First-principles data

MgSn5O6 (Pmm2)
functional: PBE+D3(BJ)
formation energy per atom: -1.51 eV/atom

SrSi2 (strontium disilicide) (P4332, no. 212)
functional: PET-MAD-S 1.6 (machine-learned potential)
formation energy per atom: -0.42 eV/atom
measured: SrSi2 (I41/amd): formation enthalpy -120.9 kJ/mol (298 K, Knudsen effusion mass spectrometry and weight loss)

Rb2AgInBr6 (Fm-3m)
functional: revPBE+D3(BJ)
formation energy per atom: -1.38 eV/atom

Ge2O12SiSn3 (P2, no. 3)
functional: SevenNet-0 (machine-learned potential)
formation energy per atom: -1.69 eV/atom